With SevenNet-l3i5 (machine-learned potential), we obtain for ScZr4AlN2 (P-6m2) a Voigt–Reuss–Hill shear modulus of 48.37 GPa, a Hill-averaged Young's modulus of 130.0 GPa, a C11 of 201.5 GPa, a C12 of 110.2 GPa, a C13 of 104.0 GPa and a C33 of 208.0 GPa.

Calculations on AlScN2 (C2) with PET-OMat-S+D3(BJ) (machine-learned potential) yield a cell volume per atom of 9.8 Å³/atom.

With DFT (PBEsol), we obtain for B12P6As3BiSb2 (Pm) (remark: doubtful) a directionally averaged hole effective mass (harmonic mean) of 0.266 m₀.

With optB88-vdW, we obtain for a NbTaC(11-20) slab (P3m1) (6.3 Å film) a workfunction of 3.85 eV.

Calculations on an orthorhombic platinum monosilicide(010) slab (3.6 Å film) with MACE-MPA-0 (machine-learned potential) yield a surface energy of 1.13 J m⁻².

Calculations on the (100) surface of Ag2InGaSe4 (I-4) (15.0 Å film) with r²SCAN+rVV10 yield a computed lowest direct bandgap of 0.796 eV. As measured, bulk AgGa0.5In0.5Se2 (alloy, I-42d) has a band gap of 1.4 eV (optical transmission edge).

Calculations on an Au3Li(111) slab (Pm-3m) (4.6 Å film) with MS2 (remark: doubtful) yield a near-Fermi-level density of states (DOS, window half-width ≈ 0.2 eV) of 0.200 states/eV per atom.

With DFT-LDA, we obtain for GaBSb2 (R3m) a near-Fermi-level density of states (DOS, window half-width ≈ 0.4 eV) of 0.087 states/eV per atom.

Calculations on a zinc-blende ZnS(110) slab (3.8 Å film) with HSE06@PBE yield a VBM depth below vacuum of 6.95 eV. In experiments on it, the ionisation energy is 7.5 eV ((110) face, photoemission).

Calculations on Ag8OF3 (P-3m1) with BLYP yield an enthalpy of formation of -0.72 eV/atom.

Calculations on elemental selenium (P3_121) with PBE+D4 yield a directionally averaged hole effective mass (harmonic mean) of 0.214 m₀. Experimentally, it has a hole mass of 1.4 m_e (trigonal, density-of-states).

Calculations on the Si_Au^{0} defect in AuCoSi2 (Pmn2_1) (32-atom cell) with DFT (PBEsol) yield an avg. 1NN radial relaxation around the defect (+ outward, − inward) of -0.101 Å and a largest displacement magnitude among host-lattice atoms of 0.339 Å.

Calculations on the Pb_Bi defect (site 7 of 8) in Bi4S3Se3 (Pm) (1 in 16) with r²SCAN+rVV10 (remark: doubtful: it includes the strain energy of another functional's geometry) yield a ΔE_sub of 0.48 eV.

With DFT (PBEsol), we obtain for the V_Mn^{0} defect in cesium manganese triiodide (P6_3/mmc) (30-atom cell) a computed maximum gap around the Fermi energy of 0.958 eV and a computed HOMO-LUMO energy gap ΔE_HL of 0.106 eV.

With TPSS, we obtain for NbTaLu2O8 (P2) a computed band gap E_g of 3.62 eV.

Calculations on a B2 muriate of potash(110) slab (13.6 Å film) with PBE+D4 yield a VBM depth below vacuum of 5.44 eV. In the lab, KCl (Fm-3m) shows an ionisation energy of 8.6 eV (slow-electron absorption).

Calculations on H4MnO2BrCl (Cm) with HSE06 hybrid DFT yield a largest local spin magnetic moment μ_spin of 4.600 Bohr magnetons.

Calculations on a CsCl-type HgLi(110) slab (Pm-3m) (11.5 Å film) with WC yield a workfunction of 3.79 eV.

With r2SCAN meta-GGA, we obtain for a Zn2C(001) slab (P4_2/mnm) (4.9 Å film) a workfunction of 4.47 eV.

Calculations on a SiSn(11-20) slab (P3m1) (8.5 Å film, hydrogen-capped) with DFT (PBE) yield a VBM depth below vacuum of 4.67 eV.

With DFT (PBE), we obtain for the (11-20) surface of ScAlO3 (R3c) (10.2 Å film) a VBM depth below vacuum of 6.68 eV.

With r2SCAN meta-GGA, we obtain for the Pt_i^{0} defect in fluorite-type Ga2Pt (Fm-3m) (24-atom cell) a largest displacement magnitude among host-lattice atoms of 0.092 Å.

With DFT (PBE), we obtain for TiMoN2 (P-3m1) a near-Fermi-level density of states (DOS, window half-width ≈ 0.2 eV) of 0.295 states/eV per atom, a Fermi velocity averaged over the Fermi surface of 3.586 10⁵ m/s, a Voigt–Reuss–Hill shear modulus of 214.4 GPa, a Hill-averaged Young's modulus of 523.2 GPa, a C11 of 526.3 GPa and a C12 of 177.2 GPa.

With PBE+D3(BJ), we obtain for a nanosheet of Sb2STe2 (R3m) (1 layer) (remark: doubtful) an EA of 3.92 eV.

With vdW-DF-C09, we obtain for the Sb_S defect in Cd2STe (P3m1) (under +3% of biaxial strain in the (0001) plane (on the ordered crystal's own axes), 16.7% Sb) (remark: doubtful: the moment doesn't fit the electron count, so bands are partly filled on this k-mesh) a M_tot per cell of 0.543 Bohr magnetons and a largest local spin magnetic moment μ_spin of 0.217 Bohr magnetons.

Calculations on a stannic oxide(0001) slab (P3_121) (8.3 Å film) with DFT (PBEsol) yield a nearest-neighbor distance averaged over all atoms of 1.951 Å, an extent of the slab's atomic coordinates along the surface normal of 6.094 Å and a min. internuclear distance of 1.916 Å.

Calculations on the (110) surface of TiTaGe2Si2 (F222) (8.5 Å film) with r2SCAN meta-GGA yield a workfunction of 4.21 eV.

Calculations on low cristobalite (silicon dioxide) with DFT (PBE) yield a cell volume per atom of 15.2 Å³/atom. Measurements on SiO2 (P41212) find a volume of 14.40 Å³/atom (338 K, diffraction).

Calculations on the W_Ta defect in NbTaC2 (P-6m2) (1 in 8) with DFT (PBE) (remark: doubtful: it includes the strain energy of another functional's geometry) yield a ΔE_sub of 1.27 eV.

Calculations on a nanosheet of BiSbTe3 (C2/m) (2 layers) with r²SCAN+rVV10 yield a VBM depth below vacuum of 4.93 eV.

With HSE06 hybrid DFT, we obtain for a nanosheet of ScSbSe2Te (R3m) (1 layer) (remark: doubtful) an EA of 4.63 eV.

With DFT (PBE), we obtain for Mo3Co3W2 (C2) a near-Fermi-level density of states (DOS, window half-width ≈ 0.4 eV) of 1.144 states/eV per atom.